crystal & symmetry & case & theory & V/N [Å^3/atom] & expt. \\
\hline
triclinic Cu₂AlBS₄ & P1 & - & PBEsol & 16.0 & - \\
KPdF6 & R-3m & -2.4% uniaxial strain along [1-100] & r2SCAN & 14.1 & - \\
monoclinic As₄Se₂S₃ & C2/c & - & LDA & 23.1 & - \\
2H-SiC & - & started as wurtzite & LDA & 10.2 & volume = 10.34 Å³/atom (diffraction) \\